{"compound": "HfSSe", "space_group": "P3m1", "method": "DFT-LDA", "calculated energy gap [eV]": 0.46}
{"compound": "ZrTiTe2Se2", "system": "sheet", "method": "DFT-LDA", "calculated energy gap [eV]": 0.00}
{"compound": "Bi2ScAlO6", "space_group": "R3", "method": "DFT (PBE)", "calculated energy gap [eV]": 2.98}
{"compound": "NbTaC2", "space_group": "P4/mmm", "system": "(110) surface, 4.5 Å film", "method": "DFT (PBE)", "calculated energy gap [eV]": 0.00}
{"compound": "chalcopyrite-type zinc tin antimonide(110)", "system": "4.5 Å film", "method": "HSE06 hybrid DFT", "calculated energy gap [eV]": 1.05, "experiment": "bulk ZnSnSb2 (chalcopyrite, I-42d): band gap = 0.4 eV"}
{"compound": "InI", "space_group": "Cmcm", "system": "(010) surface, 18.6 Å film", "method": "r2SCAN meta-GGA", "calculated energy gap [eV]": 1.75}
{"compound": "Ga3AlP2As2", "space_group": "Cm", "system": "(010) surface, 8.0 Å film", "method": "PBEsol+D3", "calculated energy gap [eV]": 1.19}
{"compound": "K2AlInTe4", "space_group": "I-42m", "method": "GW (G0W0 from PBE)", "calculated energy gap [eV]": 2.21}
{"compound": "CdHgTe2", "space_group": "P-4m2", "method": "HSE06 hybrid DFT", "calculated energy gap [eV]": 0.59}
{"compound": "GeO2 (germanium dioxide)", "space_group": "P6422", "method": "HSE06@PBE", "calculated energy gap [eV]": 5.13, "experiment": "GeO2 (rutile, P42/mnm): band gap = 4.68 eV"}
{"compound": "AlN (aluminum nitride)", "space_group": "F-43m", "method": "HSE06@PBE", "calculated energy gap [eV]": 4.62, "experiment": "band gap = 5.34 eV (zinc blende, indirect)"}
{"compound": "Al2O3 (alumina)", "space_group": "R-3", "method": "HSE06@PBE", "calculated energy gap [eV]": 7.74, "experiment": "Al2O3 (phase not stated): band gap = 8.85 eV (perpendicular orientation)"}
{"compound": "rock salt rubidium bromide(110)", "system": "7.4 Å film", "method": "r2SCAN+D4", "calculated energy gap [eV]": 4.28, "experiment": "bulk RbBr (NaCl structure, Fm-3m): band gap = 7.2 eV"}
{"compound": "In4GaAs5", "space_group": "Imm2", "system": "(100) surface, 8.6 Å film", "method": "r2SCAN meta-GGA", "calculated energy gap [eV]": 1.14, "experiment": "In0.8Ga0.2As (alloy, zinc blende, F-43m): band gap = 0.51 eV (film, 300 K, photoluminescence)"}
{"compound": "LuVAs2Cl2", "space_group": "Pm", "system": "two-dimensional structure, 2 layers", "method": "PBE+D3(BJ)", "calculated energy gap [eV]": 0.43}
{"compound": "face-centered cubic platinum(110)", "system": "8.4 Å film", "method": "DFT (PBEsol)", "calculated energy gap [eV]": 0.00, "experiment": "bulk Pt (Fm-3m): band gap = 0 eV (a metal, no gap)"}
{"compound": "4H-SnS2", "space_group": "P63mc", "method": "LDA (VWN)", "calculated energy gap [eV]": 0.86, "experiment": "band gap = 2.22 eV (4-layer polytype, optical absorption)"}
{"compound": "Sc4AlInN6", "space_group": "Cm", "method": "DFT (PBE)", "calculated energy gap [eV]": 0.80}
{"compound": "In2Sb2Te5Se", "system": "two-dimensional structure", "method": "DFT (PBEsol)", "calculated energy gap [eV]": 0.31}
{"compound": "ScBiSb2Te6", "space_group": "Cm", "method": "HSE06 hybrid DFT", "calculated energy gap [eV]": 0.91}
{"compound": "MgZnO2", "space_group": "R3m", "system": "(11-20) surface, 4.9 Å film", "method": "HSE06@PBE", "calculated energy gap [eV]": 3.77, "experiment": "Mg0.5Zn0.5O (alloy): band gap = 4.5 eV (film)"}
{"compound": "AlAs (aluminum arsenide)", "system": "(110)-oriented slab, about 10 Å thick", "method": "BLYP+D3(BJ)", "calculated energy gap [eV]": 1.05}
{"compound": "K2NiF4-type Sr2ZrO4", "method": "HSE06@PBE", "calculated energy gap [eV]": 5.13}
{"compound": "zinc-blende HgSe", "space_group": "F-43m", "system": "(110) surface, 19.9 Å film", "method": "PBE+D3(BJ)", "remark": "doubtful: the gap is so narrow that the bands may be crossed or inverted", "calculated energy gap [eV]": 0.05, "experiment": "bulk HgSe (F-43m): band gap = 0.0 eV (zero-gap material)"}